Computed values

With GGA-PBEsol, we obtain for the (100) surface of Rb2PdSSe in Imm2 (7.4 Å film) a theoretical smallest direct gap of 0.532 eV.
Calculations on a neutral vacant Mo site in V2MoSi in P42/mmc (32-atom cell, from the pure elements) with MS0 (remark: doubtful: it includes the strain energy of another functional's geometry) yield a defect formation enthalpy ΔHf of 2.69 eV.
With r2SCAN+D3(BJ), we obtain for black orthorhombic cesium lead iodide (remark: doubtful: it includes the strain energy of another functional's geometry) an enthalpy of formation of -1.44 eV/atom. When CsPbI3 (Pnma) is measured, the formation enthalpy is -538.9 kJ/mol (solution calorimetry in DMSO).
Calculations on Mn3CuO4 in Fmmm with GGA-PBEsol (remark: doubtful: the cell and its end members may not have kept one structure) yield a formation energy referenced to the P42/mmc phases of CuO and MnO of -69.15 meV per atom.
Calculations on the (11-20) surface of La2PtSe in R-3m (12.4 Å film) with HSE (remark: doubtful: it includes the strain energy of another functional's geometry) yield a surface energy γ of 0.88 J/m^2.
Calculations on a neutral vacant Ni site (site 8 of 8) in gamma-Ni31Si12 (43-atom cell) with LAK yield a D(E) averaged from about 0.4 eV below to about 0.4 eV above EF of 0.673 states/eV per atom.
With r²SCAN, we obtain for Hg2Zn2Se3Te in R3m a cell parameter a of 4.237 angstrom and a length of lattice vector c of 42.22 angstrom.
With DFT-LDA, we obtain for a neutral In-on-Te antisite (site 2 of 3) in Ba2InTe4 in P21/m (28-atom cell, from the pure elements) (remark: doubtful: it includes the strain energy of another functional's geometry) a defect formation enthalpy ΔHf of 1.78 eV.
With r2SCAN+rVV10, we obtain for an I atom occupying a Te lattice site in Pb2SnSe2Te in P-3m1 (1 in 4) a substitutional energy of 0.04 eV.
Calculations on V3C2 in Cmcm with PET-OMat-S (machine-learned potential) (remark: without LO-TO splitting) yield a highest optical phonon frequency at Γ of 765 1/cm.
With r2SCAN+SOC, we obtain for ordered Sc2Te0.5Se0.5 in Cmcm (remark: doubtful: it includes the strain energy of another functional's geometry) a formation energy referenced to the I4/mmm phases of Sc2Te and Sc2Se of 25.66 meV per atom.
Calculations on a Ga atom occupying an Al lattice site in YPd5Al2 in Fmmm (1 in 8) with r²SCAN (remark: doubtful) yield a D(E) averaged from about 0.4 eV below to about 0.4 eV above EF of 0.253 states/eV per atom.
Calculations on a neutral Ti-on-Ru antisite (site 1 of 2) in Ti8Ru3Pd in P4/mmm (48-atom cell, from the pure elements) with r²SCAN yield a defect formation enthalpy ΔHf of 2.37 eV.
With HSE, we obtain for a neutral Sb vacancy in YPd2Sb in P63/mmc (32-atom cell, from the pure elements) (remark: doubtful: it includes the strain energy of another functional's geometry) a defect formation enthalpy ΔHf of 2.96 eV.
With vdW-DF2, we obtain for CuNiSbS3(010) surface in P212121 (11.1 Å film) a theoretical smallest direct gap of 0.308 eV.
With DFT-LDA, we obtain for the (001) surface of BaCuSn2 in Cmcm (9.2 Å film) (remark: doubtful: it includes the strain energy of another functional's geometry) a surface energy γ of 0.87 J/m^2.